| Crystal | Symmetry | System | Functional | Result | expt. |
|---|---|---|---|---|---|
| CsNbI4Cl2 | C2 | - | HSEsol | calculated band gap 1.26 eV | - |
| Ca2ZrTeO6 | P21 | - | r²SCAN | calculated band gap 3.30 eV | - |
| TlCu4Se3 | P4/mmm | - | r²SCAN | mean atomic volume 19.4 Å³/atom | - |
| VO | C2/m | - | HSE | mean atomic volume 9.8 Å³/atom | VO (Fm-3m): volume 8.74 Å³/atom (diffraction) |
| NaCuNiF6 | R3 | - | r2SCAN+U | site magnetic moment (max.) 1.61 Bohr magnetons; saturation magnetization 0.00 T; energy advantage of parallel spin alignment over the best alternative arrangement -201.3 meV per magnetic atom | - |
| HfZrO2S2 | R-3m | - | GW (G0W0 from r2SCAN) | calculated band gap 2.48 eV | - |
| Cu2CrO5 | C2/c | - | r²SCAN | site magnetic moment (max.) 0.60 Bohr magnetons; saturation magnetization 0.00 T | - |
| SiHBr3 | P212121 | - | r2SCAN+D4 | crystal density 3.08 g/cm³; formation energy ΔEcp relative to the most competing phases -10 meV per atom | - |
| Cs2CrO4 | Cmc21 | - | r²SCAN | ΔEf -2.13 eV per atom | Cs2CrO4 (orthorhombic, Pnma): formation enthalpy -1429 kJ/mol |
| MoO2F | Cmcm | - | r2SCAN+rVV10 | ΔEf -2.26 eV per atom | - |
| FeHfO3 | Pnma | - | r2SCAN+U | mean atomic volume 10.5 Å³/atom | - |
| NaBiTi2O6 | P4mm | - | r²SCAN | ΔEf -2.59 eV per atom | - |
| LiRa2IO6 | Fm-3m | - | r²SCAN | crystal density 7.70 g/cm³; formation energy ΔEcp relative to the most competing phases -24 meV per atom; atomization energy per atom 4.22 eV per atom | - |
| LiWF6 | P-1 | - | r2SCAN+U | ΔEf -2.92 eV per atom | LiWF6 (R-3): formation enthalpy -2219 kJ/mol (single crystal) |
| Re2Be2C3 | P63/mmc | - | r²SCAN | crystal density 11.78 g/cm³; formation energy ΔEcp relative to the most competing phases 383 meV per atom; atomization energy per atom 6.32 eV per atom; DOS(EF) 0.43 per eV per atom | - |
| SrCaO2 | I41/amd | - | DD-r2SCANH with spin-orbit coupling | calculated band gap 6.36 eV | - |
| NiBe2 | I4/mmm | - | GGA-PBE | ΔEf -0.32 eV per atom | - |
| Pb3Cr2O8 | C2/c | - | r2SCAN+U | ΔEf -1.63 eV per atom | - |
| HfZrTi2Al2 | P-6m2 | compare: mixture | BEEF-vdW | formation energy calculated with the BEEF-vdW functional -0.324 eV per atom; Bayesian error estimate for the energy of formation (BEEF-vdW) 0.018 eV per atom; ensemble error estimate for the energy with respect to the mixture of competing phases 9 meV per atom; fraction of ensemble samples in which its formation from the competing phases is energetically favourable 0.0 % | - |
| Ba3Ni2TaO9 | Cm | - | r2SCAN+U | site magnetic moment (max.) 2.02 Bohr magnetons; saturation magnetization 0.17 T | - |
| GdMgTl | P63/mmc | - | GGA-PBE | net magnetization 2.45 Bohr magnetons per atom | - |
| Au2AlCrO4 | P-3m1 | - | r2SCAN+U | mean atomic volume 11.6 Å³/atom | - |
| EuSc3O5 | Cmcm | - | r²SCAN | ΔEf -3.52 eV per atom | - |
| BiRuTcO6 | P-31c | transition: Curie | r2SCAN linear response | linear-response Curie–Weiss temperature ΘCW -843 K; energy width of the spin-wave dispersion from a linear-response (LR) calculation 141 meV | - |
| La10Ru5Br4 | C2/m | - | r2SCAN+rVV10 | ΔEf -0.86 eV per atom | - |
| Sr2CrRuO6 | C2/m | - | r²SCAN | calculated minimum direct energy gap 0.84 eV | - |
| MnRu2P | Fm-3m | - | r²SCAN | calculated band gap 0.00 eV | - |
| CoRhSe4 | P2/m | - | r²SCAN | ΔEf -0.41 eV per atom | - |
| MgZrNi2Sb2 | P-4m2 | - | GGA-PBE | net magnetization 0.00 Bohr magnetons per atom | - |
| NbRuAs | P-62m | - | GGA-PBEsol | net magnetization 0.00 Bohr magnetons per atom | - |
| RbOsO3 | P-6m2 | - | r²SCAN | net magnetization 0.00 Bohr magnetons per atom | - |
| VMnNi2Sb2 | P-4m2 | - | r2SCAN+rVV10 | ΔEf -0.32 eV per atom | - |